When Nb₂SeS (No. 8) is calculated with GFN1-xTB (tight binding), the near-Fermi-level density of states (DOS, window half-width ≈ 0.4 eV) is 1.859 states/eV per atom.

When C6H4BrN3 (Fdd2) is calculated with rVV10, the calculated energy band gap is 2.75 eV.

When MgSiS₃ (No. 15) is calculated with GGA-PBEsol, the calculated Eg^dir is 1.994 eV.

When ThBi (No. 221) is calculated with GGA-PBEsol, the bulk modulus K is 82 GPa.

We ran r²SCAN+D3(BJ) on C₇H₃F₂N (No. 11) (at 2 GPa) and found that its volume per atom is 10.0 Å3/atom. Experiment gives C7H3F2N (P21/m) at ambient pressure a volume of 11.80 Å³/atom (172 K, diffraction).

We ran DFT-LDA on Zn₂SiSe₄ (No. 227) (remark: without LO-TO splitting) and found that its highest-frequency Γ mode without LO–TO splitting is 358 1/cm.

When Zr₂CuAl (No. 123) is calculated with r2SCAN meta-GGA, the bulk modulus K is 114 GPa.

We ran HSE06 hybrid DFT on NiPtPdCu (No. 216) (remark: without LO-TO splitting) and found that its highest-frequency Γ mode without LO–TO splitting is 221 1/cm.

We ran PET-OMat-S (machine-learned potential) on MgZn₃Se₄ (No. 115) (using the CdZn₃Se₄ cell parameters) and found that its C44 is 31.22 GPa, its Poisson's ratio νH in the Hill approximation is 0.281, its polycrystalline longitudinal elastic wave velocity vl is 4.210 km/s, its shear sound speed (polycrystalline) is 2.324 km/s and its θD from the mean sound velocity is 263.4 K.

We ran GGA-PBEsol on Mn₃Pt₄Ni₄ (No. 71) (biaxially strained by -1.5% in the (001) plane) (remark: not the ground state) and found that its near-Fermi-level density of states (DOS, window half-width ≈ 0.4 eV) is 1.343 states/eV per atom, its max. atomic spin moment ms is 3.033 μ_B, its E_strained − E_unstrained is 4.819 meV per atom and its average of the two in-plane principal stresses (tension taken as positive) is -4.943 GPa.

When CCl₂Se₄ (No. 33) is calculated with rVV10, the calculated energy band gap is 1.12 eV.

We ran GGA-PBEsol on Ba₂SiO₄ (barium orthosilicate) (No. 11) (biaxially strained by -3.6% in the (100) plane) and found that its average of the two in-plane principal stresses (tension taken as positive) is -3.355 GPa.